| crystal | space group | system | method | valence band maximum below the vacuum level [eV] | measured |
|---|---|---|---|---|---|
| orthorhombic GeS | Pnma | sheet, 3 layers | DFT-LDA | 5.11 | GeS (orthorhombic layered, Pnma): ionisation energy = 5.74 eV (XPS) |
| BiSbSeTe₂ | - | atomically thin sheet | HSEsol | 5.44 | - |